Computed values

Within DFT (PBEsol), V₃C (space group Pmmn) is found to have an electronic DOS in a window of about ±0.2 eV centered on the Fermi energy of 0.604 states/eV per atom and a total-energy difference E − E_Cmcm of 50.07 meV/atom.

NbPt4S6Se4 (space group P3m1) was studied in hybrid DFT (HSE06) (remark: doubtful: it includes the strain energy of another functional's geometry), where its enthalpy of formation equals -0.54 eV per atom.

Within DFT (PBEsol), NiBr2 (space group Pa-3) (remark: not the ground state; doubtful) is found to have a VRH Poisson's ratio of 0.379, an aggregate compressional wave velocity V_P of 4.008 km/s, a polycrystalline shear wave velocity of 1.769 km/s and a Debye characteristic temperature from elastic data of 222.4 K.

Al7AsSb6 (space group I-4m2) was studied in DFT (r2SCAN), where its mean atomic volume equals 28.5 Å^3/atom.

Within hybrid DFT (HSE06), EuCu4P3 (space group P4/mmm) is found to have a B_0 of 99 GPa.

Within r2SCAN+D3(BJ), Bi3Se4 (space group R-3m) (+1% uniaxial strain along [0001]) is found to have a mean atomic volume of 29.3 Å^3/atom. Experiment gives unstrained Bi3Se4 (R-3m) a volume of 29.67 Å³/atom (diffraction).

Ga₄Al₃Sb₂As₅ (space group Imm2) was studied in PBE0, where its theoretical band gap E_g equals 1.78 eV.

Fe7Si2O12 (space group C2/c) was studied in HISS (remark: doubtful), where its theoretical band gap E_g equals 1.29 eV.

Within hybrid DFT (HSE06), LaScAl₂O₆ (space group P3̄m1) (+1.5% [112̄0] uniaxial strain, lateral dimensions fixed) is found to have a theoretical band gap E_g of 5.04 eV.

Within DFT (PBEsol), WMoAuAl₅ (space group Pmm2) (remark: without LO-TO splitting) is found to have a maximum zone-center phonon frequency (no LO-TO splitting) of 401 cm-1.

Within DFT (PBEsol), Ag2CuInS4 (space group Ama2) is found to have an electronic DOS in a window of about ±0.4 eV centered on the Fermi energy of 0.612 states/eV per atom and a configurational energy (I4̄ ordering taken as zero) of 11.86 meV/atom.

C4Cl3CoO4Ge (space group R3) (at 1 GPa) was studied in optB88-vdW, where its mean atomic volume equals 17.6 Å^3/atom.

AuAgPd₂In (space group R3m) was studied in WC, where its theoretical band gap E_g equals 0.00 eV.

Within DFT (r2SCAN), alpha-cristobalite GeO2 (space group P41212) (-2% uniaxial strain along [100]) is found to have a theoretical band gap E_g of 4.08 eV. As measured, unstrained GeO2 (rutile, P42/mnm) has a band gap of 4.68 eV (10 K, optical absorption).

Within DFT (r2SCAN), AuCu₂GeTe₄ (space group I4̄2m) (+3% equibiaxial strain in (001)) is found to have a lattice parameter along the a axis of 6.240 Å, a c of 11.45 Å, a mass per unit volume of 6.755 g/cc, an average nearest-neighbor distance of 2.602 Å, a minimum first-shell coordination distance d_min of Te of 2.573 Å and a maximum first-shell bond length around tellurium of 2.727 Å.

Within MACE-MPA-0 (machine-learned potential), AgCa₂AlTe₄ (space group I4̄2m) is found to have a B_0 of 32 GPa.

Au₅Ag (space group P6̄2m) was studied in DFT (PBEsol), where its electronic DOS in a window of about ±0.2 eV centered on the Fermi energy equals 0.297 states/eV per atom, its G_Hill equals 31.18 GPa, its VRH Young's modulus equals 87.95 GPa, its elastic modulus C11 equals 216.1 GPa, its elastic modulus C12 equals 161.3 GPa and its elastic modulus C13 equals 123.0 GPa.

Mo₃NbAl₂N₂ (space group P3m1) was studied in DFT (LDA), where its electronic DOS in a window of about ±0.2 eV centered on the Fermi energy equals 0.798 states/eV per atom.

Mn₃CoMoGe₃ (space group P6₃22) was studied in MACE-MPA-0 (machine-learned potential), where its B_0 equals 121 GPa.

LaCu4Sn2 (space group I4/mcm) was studied in DFT (r2SCAN), where its enthalpy of formation equals -0.29 eV per atom.

Within hybrid DFT (HSE06), Mn₃GeTe₄ (space group I4̄2m) (remark: not the ground state) is found to have a magnetic moment of 1.88 μB/atom.

Within DFT (PBEsol), Mg₂V₂O₇ (space group P1̄) (-1.5% equibiaxial strain in (001)) (remark: doubtful) is found to have a m_h* (harmonic average over directions) of 2.459 m0.

Within DFT (r2SCAN), HfTi₂SiO₈ (space group Pmmn) (lattice fixed to that of HfSn₂SiO₈) is found to have a median optical transition energy of 6.302 eV.

Within DFT (PBEsol), HfOS (space group P2₁3) (+3% [001] uniaxial strain, lateral dimensions fixed) is found to have an ε(0) of 16.5.

Nb₂Cr₃Mo (space group R3̄m) was studied in hybrid DFT (HSE06), where its enthalpy of formation equals 0.57 eV per atom.

Within EAM (force field), Ni₃Cu₇ (space group C2/m) (+2% equibiaxial strain in (010)) is found to have an energy difference ΔE with respect to the unstrained lattice of 3.700 meV/atom and an average in-plane stress (tensile positive) of 2.360 GPa.

Within r2SCAN-L, Ge₄SSe₂Te (space group I4̄2m) is found to have an electronic DOS in a window of about ±0.2 eV centered on the Fermi energy of 0.409 states/eV per atom.

Cu₂GeSe₃ (space group Cc) (under uniaxial strain of +0.5% in the [100] direction) was studied in DFT (PBEsol), where its lattice parameter along the a axis equals 6.791 Å, its lattice parameter b equals 11.74 Å, its c equals 6.811 Å, its mass per unit volume equals 5.668 g/cc, its average nearest-neighbor distance equals 2.378 Å and its minimum first-shell coordination distance d_min of Se equals 2.372 Å. As measured, Cu2GeSe3 (Cc) has a = 6.77, b = 11.862, c = 6.771 Å (single crystal, 293 K, single-crystal X-ray diffraction, on the paper's own axes). As measured, unstrained Cu2GeSe3 (tetragonal) has a density of 5.57 g/cm³ (experimental, not X-ray).

Within OFR2, La2Ti2HfZrPt4 (space group C222) is found to have an electronic DOS in a window of about ±0.2 eV centered on the Fermi energy of 0.788 states/eV per atom.

BaSnF₆ (space group Fm3̄m) (-1.6% equibiaxial strain in (111)) was studied in r2SCAN+rVV10, where its theoretical band gap E_g equals 6.72 eV.

Within TPSSh, CuIrSnSe₄ (space group Imma) is found to have a theoretical band gap E_g of 0.85 eV.

Within vdW-DF2, Zr₃NiLiCuAl₃ (space group P6̄2c) (at 6 GPa) is found to have a theoretical band gap E_g of 0.00 eV.